Simulation summary

Calculations on Hf2ZrN (space group C2) with PET-OMat-S (machine-learned potential) yield an energy of formation of -0.99 eV/atom.
With DFT-PBEsol, we obtain for Nb4B2SnTe (space group P-6m2) an energy of formation of -0.51 eV/atom.
Calculations on YHfZr (space group P3m1) with BEEF-vdW yield an energy of formation of 0.15 eV/atom.
Calculations on Hg3ZnSe2Te2 (space group R3m) with BLYP (remark: doubtful: it includes the strain energy of another functional's geometry) yield an energy of formation of -0.12 eV/atom.
With DFT (r2SCAN), we obtain for TaRh2Al (space group P4/mmm) an energy of formation of -0.86 eV/atom.
With DFT (r2SCAN), we obtain for HfNiGe (space group Pnma) an energy of formation of -0.78 eV/atom.
Calculations on BaY2S2Se2 (space group Cccm) with MACE-MPA-0 (machine-learned potential) yield an energy of formation of -1.85 eV/atom.
With hybrid DFT (HSE06), we obtain for CuSn2Sb (space group R3m) an energy of formation of 0.14 eV/atom.
With DFT-PBEsol, we obtain for Hf2PbGeO8 (space group Cmmm) an energy of formation of -2.45 eV/atom.
Calculations on In3BN2SbP (space group Cm) with optB88-vdW (remark: doubtful: it includes the strain energy of another functional's geometry) yield an energy of formation of 0.10 eV/atom.
In experiments on Ti2Ga (P63/mmc), the formation enthalpy is -117 kJ/mol (give or take 0.015, by high-temperature direct synthesis calorimetry). With DFT (r2SCAN), we obtain for Ti2Ga (space group Immm) an energy of formation of -0.40 eV/atom.
With RPA@r2SCAN, we obtain for CdTlF6 (space group R-3) an energy of formation of -1.57 eV/atom.
When Zr2Si (I4/mcm) is measured, the formation enthalpy is -50 kcal/mol (CuAl2 type, 298 K). With DFT (r2SCAN), we obtain for Zr2Si (dizirconium silicide) (space group I4/mcm) an energy of formation of -0.84 eV/atom.
Calculations on TaMo3C2N2 (space group P3m1) with DFT (LDA) (remark: doubtful: it includes the strain energy of another functional's geometry) yield an energy of formation of -0.69 eV/atom.
With hybrid DFT (HSE06), we obtain for SnLa2TiO6 (space group P2_1/c) an energy of formation of -2.87 eV/atom.
Calculations on Ca3SrTa2O9 (space group P63/m) with DFT-PBEsol yield an energy of formation of -3.10 eV/atom.
With DFT (LDA), we obtain for Mo3Bi (space group Pm-3n) an energy of formation of 0.47 eV/atom.
With hybrid DFT (HSE06), we obtain for Sn5C4Ge (space group I-4m2) an energy of formation of 0.79 eV/atom.
With hybrid DFT (HSE06), we obtain for CdPb3Se4 (space group Pm-3m) an energy of formation of -0.57 eV/atom.
Calculations on Mg2Cu3In (space group Cmmm) with DFT-PBEsol yield an energy of formation of -0.05 eV/atom.
Calculations on Ti6InSb2 (space group P-62m) with SevenNet-l3i5 (machine-learned potential) (remark: doubtful: it relaxed to a cell whose proportions differ from the given one's by over 8%) yield an energy of formation of -0.28 eV/atom.
With PET-OMat-S (machine-learned potential), we obtain for Mo2IrRh (space group Pmm2) an energy of formation of -0.28 eV/atom.
Calculations on NbMo2Se2Te4 (space group P-6m2) with r2SCAN+rVV10 yield an energy of formation of -0.52 eV/atom.
With rSCAN, we obtain for Ba2AlAu (space group P3m1) an energy of formation of -0.36 eV/atom.